Simulation summary

With PBEsol, we obtain for CaPt2AlSn [P4/nmm] a formation energy from the elements of -0.85 eV atom⁻¹.
Calculations on CoAg7 [#139] with r2SCAN yield a maximum site-projected spin moment of 2.018 μ_B.
Calculations on Ta2Co2SiGe [#6] with r²SCAN+rVV10 yield a volume of 14.0 Å3/atom.
With r2SCAN, we obtain for TaAlGe [#63] (using the HfAlGe cell parameters) an electronic DOS in a window of about ±0.2 eV centered on the Fermi energy of 0.294 states/eV per atom.
Calculations on Ag2ZnSnSTe3 [#8] ((001) in-plane biaxial strain of +1%) with PBE0 yield a calculated band gap E_g of 1.05 eV.
With mBEEF, we obtain for Hg2Zn3S5 [#160] a m_e* of 0.14 m_e.
With r2SCAN, we obtain for WRu3 [Imm2] (-4.5% uniaxial strain along [001], other dimensions held) an electronic DOS in a window of about ±0.2 eV centered on the Fermi energy of 0.740 states/eV per atom, an average Fermi velocity of 5.186 10⁵ m/s, an elastic strain energy of 56.65 meV atom⁻¹ and a longitudinal stress in uniaxial tension (+) or compression (−) of -29.83 GPa.
With HSE06, we obtain for TaMo3O8 [#148] (using the TaRu3O8 cell parameters) a net magnetization of 0.58 Bohr magnetons per atom.
With HSE03, we obtain for MnCo2Pt9 [P4/mmm] a volume of 14.8 Å3/atom.
With rVV10, we obtain for ZrICl [P-1] a formation energy from the elements of -1.51 eV atom⁻¹.
With r²SCAN+SOC, we obtain for RhCo2Ir2Al5 [#123] an electronic DOS in a window of about ±0.2 eV centered on the Fermi energy of 0.179 states/eV per atom, a maximum site-projected spin moment of 0.606 μ_B and a maximum absolute site-resolved orbital moment m_orb of 0.019 μ_B.
With r²SCAN+D3(BJ), we obtain for SnPt3S8 [#12] a m_e* of 0.50 m_e.
Calculations on Hf2SnS4Te2 [#156] with vdW-DF-C09 yield an electronic DOS in a window of about ±0.2 eV centered on the Fermi energy of 0.229 states/eV per atom.
Calculations on TiPtNiMg [#216] with LAK (remark: doubtful: it includes the strain energy of another functional's geometry) yield a formation energy from the elements of -0.63 eV atom⁻¹.
Calculations on β-cristobalite-type GeO2 [#122] with PBEsol yield a D_calc of 3.594 g/cc, an average nearest-neighbour interatomic distance of 1.754 Å, a unit-cell parameter a of 5.078 Å, a lattice parameter c of 7.498 Å and an avg. NN distance at the O site (2 neighbors) of 1.754 Å. Measurements on GeO2 (phase not stated) find a density of 4.228 g/cm³ (298 K).
With PBEsol, we obtain for Ni3Sn [P63/mmc] a volume of 12.4 Å3/atom. In experiments on it, the volume is 12.89 Å³/atom (diffraction).
Calculations on Co2Ag3Ni3 [Amm2] with MACE-MPA-0 (machine-learned potential) (remark: without LO-TO splitting) yield a highest optical phonon frequency at Γ of 203 cm^-1.
With r2SCAN, we obtain for MgHg3Se4 [#7] (ε_[001] = +2%, uniaxial) a unit-cell parameter a of 7.520 Å, a lattice parameter b of 8.576 Å, a lattice parameter c of 7.669 Å, a D_calc of 6.764 g/cc, an average nearest-neighbour interatomic distance of 2.630 Å and a shortest Hg–neighbor distance in the first coordination shell of 2.671 Å.
Calculations on Y3FeIn5 [#189] with r2SCAN (remark: not the ground state; doubtful: the run may have ended in a false, metastable or unconverged electronic or spin state) yield a lowest zone-center optical phonon frequency (negative if imaginary) of -257.0 cm^-1.
Calculations on Hg4Se3Te [#160] (+2% biaxial strain in (0001), no Poisson relaxation) with Stillinger-Weber (force field) yield an elastic strain energy of 7.850 meV atom⁻¹ and an average in-plane stress (σ_xx + σ_yy)/2 (tensile > 0) of 2.071 GPa.
Calculations on BaAl2GeO6 [#148] with HSE06 yield a formation energy from the elements of -2.77 eV atom⁻¹.
With r2SCAN, we obtain for LaY2Co4Pb2 [#12] (remark: doubtful: the average over energy may be far from the value at the Fermi level itself, and can even change the other way) an electronic DOS in a window of about ±0.2 eV centered on the Fermi energy of 0.676 states/eV per atom.
Calculations on ScAl2N3 [#38] with PET-OMAD-S (machine-learned potential) (remark: without LO-TO splitting) yield a highest optical phonon frequency at Γ of 827 cm^-1.
Calculations on HfZr2Ru4Ge4 [#71] with r2SCAN yield an electronic DOS in a window of about ±0.4 eV centered on the Fermi energy of 0.614 states/eV per atom, a Hill shear modulus of 75.61 GPa, a VRH Young's modulus of 200.4 GPa, a Poisson's ratio from the Hill-averaged bulk and shear moduli of 0.325, a v_L (polycrystal) of 5.490 km/s and a polycrystalline transverse sound velocity of 2.793 km/s.